Simulation summary

Crystal; Symmetry; System; Method; Remark; Volume [Å³ per atom]; measured
MoSSe; No. 187; -1.6% axial strain in the [1-100] direction; PBE+D3(BJ); -; 18.3; -
Na2La2O3Se; No. 44; -; PBE+D3(BJ); -; 21.5; -
Ti2AlC MAX phase; No. 194; -; GGA-PBE; -; 14.0; -
SiGe; No. 156; -; PET-MAD-S 1.6 (machine-learned potential); -; 21.4; -
Hg3S2Se; No. 119; -; PET-MAD-S 1.6 (machine-learned potential); -; 27.3; -
rock-salt lead selenide; -; +1% axial strain in the [110] direction; rev-vdW-DF2; -; 29.5; unstrained PbSe (Fm-3m): volume = 28.71 Å³/atom (diffraction)
MoVS4; P-6m2; -0.5% biaxial strain in the (0001) plane; PBE+D3(BJ); -; 16.7; -
Cd5SSe2Te2; No. 160; -; optB88-vdW; -; 31.6; -
TiTaGe2; No. 25; -; PW91; -; 16.7; -
BaYbPBr; No. 160; -; GGA-PBE; -; 32.1; -
CoNiAl2; P4/mmm; -; EAM (force field); -; 13.2; -
Al2GaP3; No. 44; -; GFN1-xTB (tight binding); -; 21.7; -
ScGa2BN4; No. 8; external pressure of 5 GPa; GGA-PBEsol; -; 10.3; -
CaCu3Mn4O12; No. 204; -; PBE+U; -; 10.1; volume = 9.49 Å³/atom (diffraction)
rock-salt SrO; Fm-3m; at 6 GPa; PET-MAD-S 1.6 (machine-learned potential); -; 16.2; SrO (Fm-3m) at ambient pressure: volume = 17.01 Å³/atom (diffraction)
praseodymium(III) oxide (Pr2O3); No. 164; -; GGA-PBEsol; -; 14.5; Pr2O3 (P321): volume = 15.40 Å³/atom (diffraction)
In2AlAs3; No. 8; ordered Cm structure; GGA-PBE; -; 27.4; -
CrFeHgZn; No. 99; -; SevenNet-0 (machine-learned potential); not the ground state; 14.7; -
ScGaN2; No. 115; -; revPBE; -; 13.6; -
hexagonal close-packed ruthenium; -; -; WC; -; 13.5; volume = 13.55 Å³/atom (diffraction)
P2O2Te; I4/mmm; -; MACE-MPA-0 (machine-learned potential); -; 14.6; -
TlAuNAs; No. 160; external pressure of 3 GPa; GGA-PBEsol; -; 19.5; -
AuCuSn2; No. 58; -1% axial strain in the [001] direction; GGA-PBE; -; 21.6; -
YAl2GaN4; I4/mmm; -; GGA-PBE; -; 10.8; -
H2PbRu2As2O10; No. 12; -; GGA-PBE; not the ground state; 12.3; -
2H-aluminum phosphide; -; -; PET-MAD-S 1.6 (machine-learned potential); -; 20.6; -
cubic double perovskite Sr2MnWO6; -; -; r²SCAN; -; 13.0; Sr2MnWO6 (P21/c): volume = 12.92 Å³/atom (diffraction)
AlB5N6; Amm2; -; PET-OMAD-S+D3(BJ) (machine-learned potential); -; 9.8; -
Co3Ni4Cu; No. 10; -; EAM (force field); -; 11.1; -
Ir5Sn7; No. 107; +3% axial strain in the [001] direction; GGA-PBE; -; 20.8; -
zinc chromite (ZnCr2O4); No. 141; (001) biaxial strain, ε = +2.25%; PET-OMat-S (machine-learned potential); -; 11.1; unstrained ZnCr2O4 (Fd-3m): volume = 10.32 Å³/atom (298 K, diffraction)
Pb3CdSe4; C2/m; -; r²SCAN; -; 27.8; -